Simulation summary

Calculations on ordered Hf0.5Zr0.5N (space group #123) (-2% biaxial strain in the (001) plane) with PBEsol yield a lowest optical phonon at the zone centre (negative if imaginary) of 181.8 cm⁻¹.
With SCAN, we obtain for CuSbSe2 (space group R3m) a density of states within about 0.2 eV of the Fermi level of 0.458 states/eV per atom and a mean Fermi velocity of 4.128 10⁵ m/s.
With PBEsol, we obtain for GaNi3Li2 (space group #166) (-1% biaxial strain in the (10-10) plane) a density of states within about 0.2 eV of the Fermi level of 0.591 states/eV per atom, an energy relative to the unstrained cell of 1.757 meV/atom and a mean in-plane stress, positive in tension of -2.135 GPa.
With rVV10, we obtain for GeSi2C3 (space group #156) a density of states within about 0.2 eV of the Fermi level of 0.157 states/eV per atom.
With RPBE, we obtain for Al2Ni (space group #71) (-2.4% biaxial strain in the (001) plane) a density of states within about 0.2 eV of the Fermi level of 0.282 states/eV per atom, a mean Fermi velocity of 7.474 10⁵ m/s, an energy relative to the unstrained cell of 6.474 meV/atom and a mean in-plane stress, positive in tension of -2.690 GPa.
With PBE, we obtain for zinc-blende silver monoiodide (-3% biaxial strain in the (001) plane) an energy relative to the unstrained cell of 3.687 meV/atom and a mean in-plane stress, positive in tension of -0.545 GPa.
Calculations on PbSi5Ge6 (space group P-4m2) with GFN1-xTB (tight binding) yield a calculated band gap of 0.17 eV.
Calculations on Pb3CaS2Se2 (space group #166) with PBEsol yield a formation energy of -0.92 eV per atom.
With PET-OMAD-S (machine-learned potential), we obtain for ZrPbS (space group P4/nmm) (-3% biaxial strain in the (001) plane) an energy relative to the unstrained cell of 29.45 meV/atom and a mean in-plane stress, positive in tension of -7.937 GPa.
Calculations on Ti4NbN5 (space group C2/m) (+1% uniaxial strain along [100]) with PBE yield a calculated band gap of 0.00 eV.
With PET-OMat-S (machine-learned potential), we obtain for VSi4C5 (space group #156) a bulk modulus of 203 GPa.
With PBEsol, we obtain for Na2H2OS (space group #6) (+0.8% uniaxial strain along [001]) a volume of 13.9 Å³ per atom.
With rev-vdW-DF2, we obtain for ordered GaSe0.5S0.5 (space group #187) (-2.4% biaxial strain in the (0001) plane) a volume of 22.6 Å³ per atom.
Calculations on CuAu I (-1% biaxial strain in the (001) plane) with PBEsol yield a lattice constant a of 2.772 Å, a lattice constant c of 3.737 Å, a density of 15.06 g/cm³, a mean distance to the nearest neighbour of 2.708 Å, a shortest distance from Au to its first shell of neighbours of 2.708 Å and a longest distance from Au to its first shell of neighbours of 2.772 Å. In the lab, unstrained CuAu (tetra-auricupride, P4/mmm) shows a density of 15.03 g/cm³. In the lab, unstrained CuAu (P4/mmm) shows a = 2.8, c = 3.67 Å (diffraction).
Calculations on ScAlN2 (space group R-3m) (+1% biaxial strain in the (0001) plane) with PBEsol yield a calculated smallest direct gap of 1.525 eV.
With PBEsol, we obtain for layered lithium nickel dioxide (+1.6% biaxial strain in the (0001) plane, other dimensions held) a mean distance to the nearest neighbour of 2.002 Å, a shortest distance from Ni to its first shell of neighbours of 1.959 Å and a longest distance from Ni to its first shell of neighbours of 1.959 Å.
Calculations on Ti2WMoSi4 (space group Pmm2) (+3% biaxial strain in the (001) plane) with PBE yield a calculated band gap of 0.00 eV.
Calculations on Mo (space group Im-3m) (started as bcc) with revPBE yield a volume of 16.0 Å³ per atom. When it is measured, the volume is 15.57 Å³/atom (diffraction).
Calculations on ordered Mg2Hf0.5Ti0.5O4 (space group #12) with PBEsol yield a volume of 11.2 Å³ per atom.
With LDA, we obtain for MgGeO2 (space group #12) (remark: doubtful: it relaxed to a cell whose proportions differ from the given one's by over 8%) a volume of 14.5 Å³ per atom.
With PBE+D3(BJ), we obtain for lutetium oxide iodide (space group #129) (remark: doubtful) a static dielectric constant of 14.2.
With SevenNet-l3i5 (machine-learned potential), we obtain for Cd3BeO4 (space group #156) a volume of 14.6 Å³ per atom.
Calculations on TaGaCu4O8 (space group #119) with PET-OMat-S (machine-learned potential) (remark: without LO-TO splitting) yield a highest zone-center phonon frequency of 832 cm⁻¹.
Calculations on ZrTiO4 (space group C2/m) (-1.5% biaxial strain in the (001) plane, other dimensions held) with PBEsol (remark: doubtful) yield a hole mass (harmonic mean over directions) of 1.980 m_e.
With PET-OMAD-S (machine-learned potential), we obtain for sodium monoxide (space group #224) (remark: without LO-TO splitting) a highest zone-center phonon frequency of 438 cm⁻¹.
Calculations on InGaSeTe (space group R3m) (-3% biaxial strain in the (0001) plane) with LDA yield an energy relative to the unstrained cell of 15.29 meV/atom and a mean in-plane stress, positive in tension of -3.034 GPa.
With SevenNet-0 (machine-learned potential), we obtain for ZnZr4GeC2 (space group #187) (+1.2% uniaxial strain along [11-20]) an energy relative to the unstrained cell of 0.872 meV/atom and a uniaxial stress, positive in tension of 1.372 GPa.
With GFN1-xTB (tight binding), we obtain for SbB3N4 (space group #187) (on the lattice of AlB3N4) (remark: doubtful: it relaxed to a cell whose proportions differ from the given one's by over 8%) a density of states within about 0.2 eV of the Fermi level of 0.129 states/eV per atom.
With PET-OMat-S (machine-learned potential), we obtain for TaSi4C5 (space group #156) (remark: without LO-TO splitting) a highest zone-center phonon frequency of 842 cm⁻¹.
Calculations on Ti2GeO (space group #65) with PBE yield a density of states within about 0.2 eV of the Fermi level of 0.353 states/eV per atom and a mean Fermi velocity of 3.448 10⁵ m/s.
With PET-OMat-S (machine-learned potential), we obtain for VSc2S4Cl2 (space group #139) a lowest optical phonon at the zone centre (negative if imaginary) of -87.38 cm⁻¹.
With CHGNet 0.3.0 (machine-learned potential), we obtain for chromium(III) nitride (space group #139) a shear modulus (Hill average) of 40.21 GPa, a Young's modulus (Hill average) of 111.2 GPa, a Poisson's ratio (Hill average) of 0.383, a longitudinal speed of sound in a polycrystal of 5.899 km/s, a transverse speed of sound in a polycrystal of 2.570 km/s and an elastic Debye temperature of 415.4 K. As measured, CrN (B1-NaCl, Fm-3m) has a Young's modulus of 400 GPa. As measured, CrN (Fm-3m) has a Poisson's ratio of 0.22 (film).